Within DFT-r2SCAN, ordered Mg0.5Hg0.25Cd0.25S (122) (Pmm2) is found to have a specific surface energy of 0.51 J m⁻².
ScCr(BO3)2 (R-3) was studied in DFT-r2SCAN, where its bulk modulus K equals 194 GPa.
Within evGW0, AlSiCN (P3m1) is found to have a calculated band gap of 5.04 eV.
NdZn3Pb (I4mm) was studied in DFT-r2SCAN, where its Allen-Dynes logarithmic average frequency ωln calculated with the r2SCAN functional equals 8.1 meV, its λL (clean limit, r2SCAN) equals 57 nm, its coherence length ξ of the defect-free superconductor calculated with the r2SCAN functional equals 6949 nm and its λ⟨ω²⟩ (r2SCAN) equals 50 meV².
Bi2GaAsTe6 (P3m1) was studied in r2SCAN+rVV10, where its total magnetic moment per atom equals 0.00 μB per atom.
Al5BiSb4 (R3m) was studied in HSE06+D3, where its calculated band gap equals 1.49 eV.
LaCo3O6 (C2/m) was studied in DFT-r2SCAN, where its shear elastic modulus equals 79 GPa and its E-modulus equals 204 GPa.
RbY2BiAl2Ti2O12 (Cm) was studied in DD-RSH-CAM with spin-orbit coupling, where its calculated DD-RSH-CAM Eg(min. direct) − Eg(fundamental) equals 0.05 eV.
1T-ZrS2 was studied in r2SCAN+rVV10, where its volume per atom equals 22.9 Å³/atom.
Within r2SCAN+U, Sc3VO6 (R-3) is found to have a volume per atom of 11.5 Å³/atom.
Ag6Zn3Si5Te12 (R3) was studied in DFT-r2SCAN, where its total magnetic moment per atom equals 0.00 μB per atom.
Ba3PbO (20-21) (P6_3/mmc) was studied in DFT-r2SCAN, where its specific surface energy equals 0.56 J m⁻².
Within DFT-r2SCAN, Fe7Ga5Al19 (Pm) is found to have an ion-clamped dielectric constant (r²SCAN) of 31.62.
Sc2AsTe (R-3m) was studied in DFT-r2SCAN, where its ρ_calc equals 5.31 g cm⁻³, its energy above the convex hull of competing phases equals 13 meV/atom, its cohesive energy per atom equals 4.83 eV per atom and its DOS at EF equals 0.52 per eV per atom.
LiBeF3 (C2/c) was studied in DFT-r2SCAN, where its formation energy per atom equals -3.38 eV per atom. Experiment gives LiBeF3 (phase not stated) a formation enthalpy of -394.55 kcal/mol (298 K).
LiCoCu2 (P-6m2) was studied in DFT-r2SCAN (remark: the magnetic order is undecided), where its total magnetic moment per atom equals 0.00 μB per atom.
Within a fit to the RPA's screening (on r2SCAN's bands), Ga2TeSe (R3m) is found to have a range-separation parameter μ of 1.18 Å⁻¹.
CaHfH4 (I4_1/amd) was studied in DFT-r2SCAN, where its total magnetic moment per atom equals 0.00 μB per atom.
Within DFT-PBEsol, the (310) surface of Ta3Sb (Pm-3n) is found to have an electron work function of 4.10 eV.
AgBiP2Se6 (R3) was studied in DFT-r2SCAN, where its calculated band gap equals 1.82 eV. Experimentally, AgBiP2Se6 (R-3) has a band gap of 1.4 eV (powder, 295 K, diffuse reflectance).
LiMg4Au3Al4O12 (C2/m) was studied in r2SCAN with independent particles and HSE06's gap, at long wavelengths, where its independent-particle birefringence Δn in the long-wavelength limit equals 0.314 and its long-wavelength refractive index (IPA) equals 2.23.
BeB2O4 (I-4) (temperature: 300) was studied in Boltzmann equation in PET-MAD, on a structure that the potential relaxed and DFT didn't, where its relative coherence contribution to the lattice thermal conductivity at room temperature (BTE, machine-learned potential) equals 0.08 %, its relative weight of the four-phonon channel in the scattering of phonons that carry heat, from MLIP-based Boltzmann transport at room temperature equals 1.6 %, its phonon MFP at 50% of cumulative κL at room temperature from the Boltzmann transport equation with an MLIP equals 128.5 nm, its a-axis lattice thermal conductivity at room temperature (BTE, machine-learned potential) equals 133.62 W/(m K), its bb component of the lattice thermal conductivity tensor at room temperature (BTE with MLIP force constants) equals 133.62 W/(m K) and its c-axis lattice thermal conductivity at room temperature from the Boltzmann transport equation with a machine-learned potential equals 160.47 W/(m K).
Within r2SCAN+rVV10, Sm4Ni10As7 (P-6) is found to have a volume per atom of 15.4 Å³/atom.
Cs2Te (Pnma) (temperature: 600, bands: hse06, doping: 21) was studied in Boltzmann transport at a constant relaxation time (r2SCAN's bands fitted to HSE06's, with spin-orbit coupling), where its (S²σ)_max for hole doping (CRTA, τ = 10 fs, T = 600 K) equals 7.9 μW/(cm K²), its peak thermoelectric power factor (PF) for holes along the most favourable axis at 600 K with a constant relaxation time of 10 fs equals 15.1 μW/(cm K²) and its ratio of the maximum p-type power factor along the best axis to the worst-axis power factor at the same carrier concentration and 600 K equals 3.5.
Within phonons alone in r2SCAN, at 300 K, TbAlB4 (Pbam) is found to have an electron λ_mfp (300 K, r2SCAN) of 23.1 nm.
Within r2SCAN+rVV10, Rb2SnTe4 (Pnma) is found to have a formation energy per atom of -0.72 eV per atom.
Within r2SCAN+U, CuGeO3 (R-3) is found to have a formation energy per atom of -1.43 eV per atom.
Within DFT-PBEsol, Rb3Zn4As4Br (P4/mmm) is found to have a shear elastic modulus of 18 GPa and an E-modulus of 45 GPa.
Within Boltzmann equation in the hybrid HSE06, CsRbGa2TaO5(AsO4) (P2_1) (temperature: 300) is found to have an average lattice thermal conductivity at room temperature (HSE06) of 0.88 W/(m K), a lowest principal lattice thermal conductivity (LTC) at room temperature from an HSE06 phonon BTE calculation of 0.74 W/(m K), a lattice thermal conductivity anisotropy ratio κ_max/κ_min at room temperature (BTE, HSE06) of 1.50, an average fractional linewidth Γ/ω at room temperature from the HSE06 phonon BTE of 6.95 % and a κC/(κP + κC) at room temperature (phonon BTE, HSE06) of 51.12 %.
ordered Cs0.5Li0.5VSi2O6 (C2/m) (temperature: 300) was studied in Boltzmann equation in PET-OMat, on a structure that the potential relaxed and DFT didn't, where its mean relative phonon linewidth at room temperature (BTE, machine-learning potential) equals 1.44 %, its relative coherence contribution to the lattice thermal conductivity at room temperature (BTE, machine-learned potential) equals 6.88 %, its relative weight of the four-phonon channel in the scattering of phonons that carry heat, from MLIP-based Boltzmann transport at room temperature equals 6.2 % and its phonon MFP at 50% of cumulative κL at room temperature from the Boltzmann transport equation with an MLIP equals 13.7 nm.
SrRh2O4 (P2/c) was studied in DFT-r2SCAN, where its bulk modulus K equals 131 GPa.
Within r2SCAN+rVV10, Cu2ZrTe3 (C2/m) is found to have a ρ_calc of 6.70 g cm⁻³, an energy above the convex hull of competing phases of -35 meV/atom and a cohesive energy per atom of 4.22 eV per atom.